Compound, Symmetry, Case, Theory, Remark, Result, measured
Bi1 Ti1, P213, -, PBEsol, -, VRH Poisson's ratio 0.298; polycrystalline longitudinal sound velocity 3.962 km s⁻¹; polycrystalline transverse sound velocity 2.127 km s⁻¹; Debye temperature Θ_D from the average sound velocity 256.5 K, -
Cu1 Lu1 O3, Pm-3m, on the lattice of LaCuO3, r²SCAN, -, VRH Poisson's ratio 0.286; polycrystalline longitudinal sound velocity 5.198 km s⁻¹; polycrystalline transverse sound velocity 2.847 km s⁻¹; Debye temperature Θ_D from the average sound velocity 420.5 K, -
Ba2 Hg1 Mo1 O6, Fm-3m, -, PBEsol, -, VRH Poisson's ratio 0.380; polycrystalline longitudinal sound velocity 4.792 km s⁻¹; polycrystalline transverse sound velocity 2.109 km s⁻¹; Debye temperature Θ_D from the average sound velocity 288.4 K, -
cubic Laves phase LaIr2, -, -, HSE06, -, VRH Poisson's ratio 0.324; polycrystalline longitudinal sound velocity 4.367 km s⁻¹; polycrystalline transverse sound velocity 2.228 km s⁻¹; Debye temperature Θ_D from the average sound velocity 279.5 K, -
pyrite-type PtP2, Pa-3, -, PBEsol, -, VRH Poisson's ratio 0.238; polycrystalline longitudinal sound velocity 6.269 km s⁻¹; polycrystalline transverse sound velocity 3.677 km s⁻¹; Debye temperature Θ_D from the average sound velocity 488.0 K, -
magnesiochromite (magnesium chromite), -, -, PBEsol, not the ground state, VRH Poisson's ratio 0.329; polycrystalline longitudinal sound velocity 8.014 km s⁻¹; polycrystalline transverse sound velocity 4.045 km s⁻¹; Debye temperature Θ_D from the average sound velocity 620.2 K, -
GeO2 (germanium dioxide), Pa-3, -, vdW-DF3-opt1, -, VRH Poisson's ratio 0.244; polycrystalline longitudinal sound velocity 8.381 km s⁻¹; polycrystalline transverse sound velocity 4.878 km s⁻¹; Debye temperature Θ_D from the average sound velocity 786.6 K, "GeO2 (amorphous): longitudinal speed of sound = 3.61 km/s (290 K), transverse speed of sound = 2.21 km/s (290 K), Debye temperature = 307 K (from elastic constants, sound velocities); GeO2 (amorphous, vitreous): Poisson's ratio = 0.197 (298 K)"
Sb, C2/m, -, BEEF-vdW, doubtful, VRH Poisson's ratio 0.254, "Sb (α-As type, R-3m): Poisson's ratio = 0.25"
WMo15, Pm-3m, -, HSE06, -, VRH Poisson's ratio 0.294; polycrystalline longitudinal sound velocity 6.654 km s⁻¹; polycrystalline transverse sound velocity 3.595 km s⁻¹; Debye temperature Θ_D from the average sound velocity 479.9 K, -
Ba1 Hg1 Si1 Sr1, F-43m, -, r²SCAN, -, VRH Poisson's ratio 0.232; polycrystalline longitudinal sound velocity 3.317 km s⁻¹; polycrystalline transverse sound velocity 1.960 km s⁻¹; Debye temperature Θ_D from the average sound velocity 204.0 K, -
rock-salt gallium nitride, Fm-3m, -, r²SCAN, -, VRH Poisson's ratio 0.227; polycrystalline longitudinal sound velocity 7.883 km s⁻¹; polycrystalline transverse sound velocity 4.684 km s⁻¹; Debye temperature Θ_D from the average sound velocity 732.4 K, "GaN (P63mc): longitudinal speed of sound = 7.799 km/s (single crystal, average of measured single-crystal elastic constants), transverse speed of sound = 4.444 km/s (single crystal, average of measured single-crystal elastic constants), Debye temperature = 600 K (298 K); GaN (wurtzite, P63mc): Poisson's ratio = 0.23"
Ge1 Hf1 Ir1 Li1, F-43m, -, LDA, -, VRH Poisson's ratio 0.305; polycrystalline longitudinal sound velocity 4.701 km s⁻¹; polycrystalline transverse sound velocity 2.488 km s⁻¹; Debye temperature Θ_D from the average sound velocity 339.3 K, -
rock-salt ZnO, Fm-3m, -, LDA+U, -, VRH Poisson's ratio 0.312; polycrystalline longitudinal sound velocity 6.491 km s⁻¹; polycrystalline transverse sound velocity 3.391 km s⁻¹; Debye temperature Θ_D from the average sound velocity 556.0 K, "ZnO (P63mc): longitudinal speed of sound = 6.4 km/s (300 K), transverse speed of sound = 2.72 km/s; ZnO (hexagonal, P63mc): Poisson's ratio = 0.358 (polycrystal, 293 K); ZnO (zincite, P63mc): Debye temperature = 410 K (polycrystal, 298 K, from elastic constants, 99% dense)"
antifluorite potassium oxide, -, -, LDA, -, VRH Poisson's ratio 0.316; polycrystalline longitudinal sound velocity 4.740 km s⁻¹; polycrystalline transverse sound velocity 2.457 km s⁻¹; Debye temperature Θ_D from the average sound velocity 302.8 K, -
Ga2CS, I-42d, -, r²SCAN, doubtful, VRH Poisson's ratio 0.244; polycrystalline longitudinal sound velocity 6.587 km s⁻¹, -
Co1 Pt1, P4/nmm, -, r²SCAN, -, VRH Poisson's ratio 0.330; polycrystalline longitudinal sound velocity 4.756 km s⁻¹; polycrystalline transverse sound velocity 2.395 km s⁻¹; Debye temperature Θ_D from the average sound velocity 338.3 K, -
vacancy-ordered double perovskite rubidium hexachlorostannate, Fm-3m, on the lattice of Cs2SnCl6, PBEsol, -, VRH Poisson's ratio 0.236; polycrystalline longitudinal sound velocity 2.158 km s⁻¹; polycrystalline transverse sound velocity 1.268 km s⁻¹; Debye temperature Θ_D from the average sound velocity 133.8 K, -
Cd1 Cu4 Y1, F-43m, -, PBEsol, -, VRH Poisson's ratio 0.300; polycrystalline longitudinal sound velocity 4.739 km s⁻¹; polycrystalline transverse sound velocity 2.532 km s⁻¹; Debye temperature Θ_D from the average sound velocity 341.6 K, -
Mo1 Nb2 Ru1, Fm-3m, -, LDA, -, VRH Poisson's ratio 0.313; polycrystalline longitudinal sound velocity 6.289 km s⁻¹; polycrystalline transverse sound velocity 3.283 km s⁻¹; Debye temperature Θ_D from the average sound velocity 439.0 K, -
Ti3Mo5, Im-3m, on the lattice of V3Mo5, PBEsol, -, VRH Poisson's ratio 0.423; polycrystalline longitudinal sound velocity 5.952 km s⁻¹; polycrystalline transverse sound velocity 2.173 km s⁻¹; Debye temperature Θ_D from the average sound velocity 302.1 K, -
Bi1 Pt1 S1, P213, -, PBEsol, -, VRH Poisson's ratio 0.351; polycrystalline longitudinal sound velocity 3.730 km s⁻¹; polycrystalline transverse sound velocity 1.786 km s⁻¹; Debye temperature Θ_D from the average sound velocity 217.7 K, -
Au1 Co1 Fe1 V1, Pmmm, -, r²SCAN, doubtful, VRH Poisson's ratio 0.252; polycrystalline longitudinal sound velocity 4.576 km s⁻¹; polycrystalline transverse sound velocity 2.635 km s⁻¹; Debye temperature Θ_D from the average sound velocity 364.9 K, -
Bi1 In1 Zr6, Pm-3, -, r²SCAN, -, VRH Poisson's ratio 0.337; polycrystalline longitudinal sound velocity 4.374 km s⁻¹; polycrystalline transverse sound velocity 2.170 km s⁻¹; Debye temperature Θ_D from the average sound velocity 255.6 K, -
Al1 Nb1 Ru4, F-43m, -, r²SCAN, -, VRH Poisson's ratio 0.410; polycrystalline longitudinal sound velocity 5.735 km s⁻¹; polycrystalline transverse sound velocity 2.240 km s⁻¹; Debye temperature Θ_D from the average sound velocity 305.8 K, -